DFT results

linear response in r²SCAN gives rhombohedral magnesium boride Mg<sub>3</sub>B<sub>2</sub> [R-3m] (spin-orbit: if heavy) an electron-phonon coupling constant λ of 0.20.
linear response in r²SCAN predicts that tetragonal Zr-Ti-Nb-In compound ZrTiNb<sub>3</sub>In [P4mm] has an electron-phonon coupling constant λ of 1.09.
linear response in r²SCAN predicts that Zr2Nb4In [I4/mmm] has an electron-phonon coupling constant λ of 1.24.
linear response in r²SCAN predicts that LiNi2H4 [Cmcm] (spin-orbit: if heavy) has an electron-phonon coupling constant λ of 0.26.
linear response in r²SCAN predicts that rhombohedral titanium niobium carbide TiNbC<sub>2</sub> [R-3m] has an electron-phonon coupling constant λ of 0.57.
linear response in r²SCAN predicts that Zr3GaO [Cmcm] has an electron-phonon coupling constant λ of 0.46.
linear response in r²SCAN predicts that tetragonal lanthanum copper nitride La<sub>3</sub>CuN<sub>3</sub> [P4/mmm] has an electron-phonon coupling constant λ of 0.26.
linear response in PBEsol gives orthorhombic ordered W<sub>0.25</sub>Mo<sub>0.75</sub>Re [Pmm2] an electron-phonon coupling constant λ of 1.38.
linear response in r²SCAN predicts that orthorhombic Ba-Zn-Ga compound Ba<sub>2</sub>Zn<sub>5</sub>Ga<sub>3</sub> [Amm2] (spin-orbit: if heavy) has an electron-phonon coupling constant λ of 0.59.
linear response in r²SCAN predicts that trigonal ordered Ba<sub>0.75</sub>Sr<sub>0.25</sub>Si<sub>2</sub> [P-3m1] (spin-orbit: if heavy) has an electron-phonon coupling constant λ of 0.28.
linear response in r²SCAN predicts that trigonal Sc-Zr-Tc compound Sc<sub>3</sub>ZrTc<sub>8</sub> [P3m1] has an electron-phonon coupling constant λ of 2.14.
linear response in r²SCAN gives Heusler AgAuZn<sub>2</sub> an electron-phonon coupling constant λ of 0.45.
linear response in r²SCAN predicts that orthorhombic scandium indium selenide Sc<sub>4</sub>InSe<sub>6</sub> [Cmcm] has an electron-phonon coupling constant λ of 0.27.
linear response in r²SCAN gives rhombohedral zirconium tantalum nitride Zr<sub>6</sub>TaN<sub>7</sub> [R-3] an electron-phonon coupling constant λ of 1.16.
linear response in r²SCAN predicts that tetragonal Nb-Mo-Al compound Nb<sub>2</sub>MoAl [P4<sub>2</sub>/mmc] (spin-orbit: if heavy) has an electron-phonon coupling constant λ of 1.42.
linear response in PBEsol gives cubic indium oxide In<sub>3</sub>O<sub>4</sub> [Fd-3m] an electron-phonon coupling constant λ of 1.91.
linear response in r²SCAN gives AlB2-type VB<sub>2</sub> (spin-orbit: if heavy) an electron-phonon coupling constant λ of 0.32.
linear response in PBEsol predicts that trigonal Na<sub>2</sub>LiMgB<sub>6</sub>C<sub>6</sub> [P312] has an electron-phonon coupling constant λ of 0.75.
linear response in r²SCAN gives orthorhombic palladium telluride PdTe<sub>2</sub> [Pnnm] an electron-phonon coupling constant λ of 0.58. Experimentally, PdTe2 (P-3m1) has an electron–phonon coupling constant of 0.572 (by McMillan's formula, McMillan equation).
linear response in r²SCAN gives tetragonal zirconium niobium carbide ZrNbC<sub>2</sub> [P4/mmm] (spin-orbit: if heavy) an electron-phonon coupling constant λ of 0.78.
linear response in r²SCAN gives hexagonal lanthanum copper silicide La<sub>2</sub>CuSi<sub>3</sub> [P-6m2] (spin-orbit: if heavy) an electron-phonon coupling constant λ of 0.47.
linear response in r²SCAN predicts that tetragonal scandium zirconium titanium nitride Sc<sub>5</sub>Zr<sub>2</sub>TiN<sub>8</sub> [I4/mmm] (spin-orbit: if heavy) has an electron-phonon coupling constant λ of 0.37.
linear response in r²SCAN gives tetragonal vanadium boride VB [I4<sub>1</sub>/amd] (spin-orbit: if heavy) an electron-phonon coupling constant λ of 0.23.
linear response in PBEsol gives tetragonal Nb-Mo-Ga-Al compound Nb<sub>4</sub>MoGaAl<sub>2</sub> [I4/mcm] an electron-phonon coupling constant λ of 0.78.